| Compound | Space group | Case | lab value | Method | Remark | Result |
|---|---|---|---|---|---|---|
| Sb₂SeTe₂ | - | ultrathin sheet | - | PBEsol | - | unit cell dimension a 4.155 Å; ⟨d_NN⟩ 2.936 Å; thickness between the outermost atoms 7.225 Å; minimum first-shell distance around Sb 2.804 Å; maximum distance from Sb to its first-shell neighbors 3.131 Å |
| Y₄MgZnSe₈ (yttrium magnesium zinc selenide) | F4̄3m | at 0.5 GPa | - | PBE | - | unit cell dimension a 11.57 Å; ρ 4.617 g cm⁻³; ⟨d_NN⟩ 2.644 Å |
| CdNiVO4 | Cmcm | - | - | PBE+U | - | unit cell dimension a 6.006 Å; b 9.202 Å; c lattice constant 6.674 Å |
| KLaNb₂O₆ (potassium lanthanum niobium oxide) | P4/mmm | - | - | r2SCAN | - | unit cell dimension a 4.047 Å; c lattice constant 8.010 Å; ρ 5.821 g cm⁻³; ⟨d_NN⟩ 2.170 Å; minimum first-shell distance around Nb 1.986 Å; maximum distance from Nb to its first-shell neighbors 2.030 Å |
| InGa₂N₃ (indium gallium nitride) | P3m1 | -2.4% uniaxial strain along [1-100] | - | PBEsol | - | unit cell dimension a 3.240 Å; c lattice constant 8.159 Å; ρ 6.526 g cm⁻³; ⟨d_NN⟩ 1.962 Å; minimum first-shell distance around N 1.914 Å; maximum distance from N to its first-shell neighbors 2.163 Å |
| SiSn | R3m | - | - | PBEsol | - | unit cell dimension a 4.236 Å; c lattice constant 72.76 Å; ρ 4.526 g cm⁻³; ⟨d_NN⟩ 2.594 Å; minimum distance from Sn to any other atom 2.593 Å |
| La2TaNbO8 | P2 | - | - | PBEsol | - | unit cell dimension a 5.291 Å; b 5.665 Å; c lattice constant 5.456 Å; ρ 6.950 g cm⁻³; ⟨d_NN⟩ 2.000 Å; conventional unit cell angle β 96.81 ° |
| H₂Sb₂HfO₆ | P3̄m1 | - | - | PBE+D3(BJ) | - | unit cell dimension a 5.986 Å; c lattice constant 5.433 Å; ρ 5.121 g cm⁻³; ⟨d_NN⟩ 1.831 Å; minimum first-shell distance around Hf 2.058 Å; maximum distance from Hf to its first-shell neighbors 2.058 Å |
| PbCdSe₂ (lead cadmium selenide) | Cm | - | - | r²SCAN+rVV10 | - | unit cell dimension a 12.12 Å; b 4.145 Å; c lattice constant 4.344 Å; ρ 7.270 g cm⁻³; ⟨d_NN⟩ 2.724 Å; conventional unit cell angle β 90.55 ° |
| V₂CO | R3̄m | at 6 GPa | - | PBEsol | - | unit cell dimension a 2.905 Å; c lattice constant 14.48 Å; ρ 6.115 g cm⁻³; ⟨d_NN⟩ 2.020 Å; minimum first-shell distance around V 1.969 Å; maximum distance from V to its first-shell neighbors 2.174 Å |
| hexagonal Na3Sb | P63/mmc | +1% uniaxial strain along [1-100] | unstrained Na3Sb (hexagonal, P63/mmc): density 2.68 g/cm³ (calculated from X-ray cell); unstrained Na3Sb (α, hexagonal, P63/mmc): a = 5.36, c = 9.5 Å | PBEsol | - | unit cell dimension a 5.339 Å; c lattice constant 9.428 Å; ρ 2.740 g cm⁻³; ⟨d_NN⟩ 3.101 Å; minimum first-shell distance around Sb 3.067 Å; maximum distance from Sb to its first-shell neighbors 3.488 Å |
| rhodochrosite (manganous carbonate) | R3̄c | - | a = 4.777, c = 15.664 Å (rhodochrosite), density 3.7 g/cm³ (rhombohedral, single crystal) | r2SCAN | - | unit cell dimension a 4.775 Å; c lattice constant 15.51 Å; ρ 3.739 g cm⁻³; ⟨d_NN⟩ 1.470 Å |
| YSc₄InN₆ (yttrium scandium indium nitride) | Amm2 | - | - | r2SCAN | - | unit cell dimension a 4.616 Å; b 11.33 Å; c lattice constant 6.569 Å; ρ 4.522 g cm⁻³; ⟨d_NN⟩ 2.155 Å; minimum first-shell distance around In 2.221 Å |
| In2Al3BN6 | Cm | - | - | r2SCAN | - | unit cell dimension a 11.81 Å; b 3.147 Å; c lattice constant 7.367 Å; ρ 5.060 g cm⁻³; ⟨d_NN⟩ 1.822 Å; conventional unit cell angle β 103.6 ° |
| Y-Ni-In compound YNi₄In₈ | I4/mmm | - | - | PBE | - | unit cell dimension a 9.376 Å; c lattice constant 5.635 Å |
| NiAs-type scandium monotelluride | - | +2% biaxial strain in the (0001) plane | unstrained ScTe (NiAs type, P63/mmc): a = 4.12, c = 6.748 Å (298 K); unstrained ScTe (hexagonal, P63/mmc): density 5.65 g/cm³ (298 K) | PBEsol | - | unit cell dimension a 4.123 Å; c lattice constant 6.779 Å; ρ 5.742 g cm⁻³; ⟨d_NN⟩ 2.922 Å; minimum first-shell distance around Te 2.922 Å; maximum distance from Te to its first-shell neighbors 2.922 Å |
| SiGe | P3m1 | - | - | PBEsol | - | unit cell dimension a 3.923 Å; c lattice constant 12.86 Å; ρ 3.905 g cm⁻³; ⟨d_NN⟩ 2.387 Å; minimum first-shell distance around Si 2.349 Å; maximum distance from Si to its first-shell neighbors 2.422 Å |
| InGa₂Al₃N₆ (indium gallium aluminum nitride) | Cm | +1.5% uniaxial strain along [100] | - | PBEsol | - | unit cell dimension a 5.633 Å; b 9.555 Å; c lattice constant 5.155 Å; ρ 5.018 g cm⁻³; ⟨d_NN⟩ 1.924 Å; minimum first-shell distance around Ga 1.958 Å |
| DyFe2Al | P-3m1 | - | - | PBE | - | unit cell dimension a 5.287 Å; c lattice constant 16.26 Å |
| In3GaTe2Se2 | - | sheet, +2% uniaxial strain in its plane, at right angles to a shortest lattice vector | - | PBEsol | - | unit cell dimension a 4.051 Å; b 7.172 Å; ⟨d_NN⟩ 2.640 Å; thickness between the outermost atoms 5.582 Å; minimum first-shell distance around Te 2.685 Å; maximum distance from Te to its first-shell neighbors 2.832 Å |
| chalcopyrite copper gallium ditelluride | - | +0.75% uniaxial strain along [001] | unstrained CuGaTe2 (chalcopyrite, I-42d): a = 6 Å (300 K), density 5.95 g/cm³ (298 K) | PBE | - | unit cell dimension a 6.077 Å; c lattice constant 12.26 Å; ρ 5.702 g cm⁻³; ⟨d_NN⟩ 2.617 Å; minimum first-shell distance around Cu 2.594 Å; maximum distance from Cu to its first-shell neighbors 2.594 Å |
| oP10-chromium tetraboride | - | - | a = 4.747, b = 5.48, c = 2.868 Å (single crystal, single-crystal X-ray diffraction, on the paper's own axes), density 4.25 g/cm³ (orthorhombic) | r2SCAN | - | unit cell dimension a 4.711 Å; b 5.452 Å; c lattice constant 2.848 Å; ρ 4.324 g cm⁻³; ⟨d_NN⟩ 1.788 Å |
| Cr₂WMoN₄ (chromium tungsten molybdenum nitride) | P3m1 | -2.4% biaxial strain in the (0001) plane | - | PBEsol | doubtful | unit cell dimension a 2.707 Å; c lattice constant 21.82 Å; ρ 10.55 g cm⁻³; ⟨d_NN⟩ 2.047 Å; minimum first-shell distance around Mo 2.138 Å; maximum distance from Mo to its first-shell neighbors 2.197 Å |
| In₂GaPAs₂ | Cm | +1% biaxial strain in the (001) plane | - | PBEsol | - | unit cell dimension a 13.88 Å; b 4.192 Å; c lattice constant 5.835 Å; ρ 5.197 g cm⁻³; ⟨d_NN⟩ 2.467 Å; minimum first-shell distance around Ga 2.368 Å |
| YLuO₃ (yttrium lutetium oxide) | P3m1 | +2.4% uniaxial strain along [0001] | - | PBEsol | - | unit cell dimension a 3.563 Å; c lattice constant 5.853 Å; ρ 8.048 g cm⁻³; ⟨d_NN⟩ 2.220 Å; minimum first-shell distance around Y 2.173 Å; maximum distance from Y to its first-shell neighbors 2.503 Å |
| high quartz (silicon(IV) oxide) | - | +1% biaxial strain in the (0001) plane | unstrained SiO2 (high-quartz, P6222): a = 5.038, c = 5.46 Å; unstrained SiO2 (β-quartz, P6222): density 2.53 g/cm³ (high-temperature phase) | PBEsol | - | unit cell dimension a 5.137 Å; c lattice constant 5.499 Å; ρ 2.382 g cm⁻³; ⟨d_NN⟩ 1.620 Å; minimum first-shell distance around O 1.620 Å; maximum distance from O to its first-shell neighbors 1.620 Å |
| NaYMn2O6 | Pmn21 | - | - | PBE+U | - | unit cell dimension a 7.487 Å; b 5.400 Å; c lattice constant 5.249 Å |
| IrCr₂O₆ (iridium chromium oxide) | P4₂/mnm | - | - | PBE+U | - | unit cell dimension a 4.558 Å; c lattice constant 9.191 Å |
| NaCrO2 | C2/m | at 8 GPa | - | PBEsol | - | unit cell dimension a 4.944 Å; b 2.939 Å; c lattice constant 5.488 Å; ρ 4.693 g cm⁻³; ⟨d_NN⟩ 2.052 Å; minimum first-shell distance around O 1.981 Å |
| SnSi2Ge3 | P3m1 | +0.5% uniaxial strain along [0001] | - | LDA | - | unit cell dimension a 4.014 Å; c lattice constant 9.912 Å; ρ 4.717 g cm⁻³; ⟨d_NN⟩ 2.416 Å; minimum first-shell distance around Ge 2.370 Å; maximum distance from Ge to its first-shell neighbors 2.623 Å |
| Cd₅S₂SeTe₂ | I4̄m2 | -2.4% uniaxial strain along [001] | - | PBE | - | unit cell dimension a 4.489 Å; c lattice constant 30.34 Å; ρ 5.218 g cm⁻³; ⟨d_NN⟩ 2.683 Å; minimum first-shell distance around Te 2.829 Å; maximum distance from Te to its first-shell neighbors 2.829 Å |
| La₃GaBr₃ (lanthanum gallium bromide) | Pm3̄m | - | a = 6.075 Å (diffraction) | PBE | - | unit cell dimension a 6.145 Å; ρ 5.197 g cm⁻³; ⟨d_NN⟩ 3.072 Å |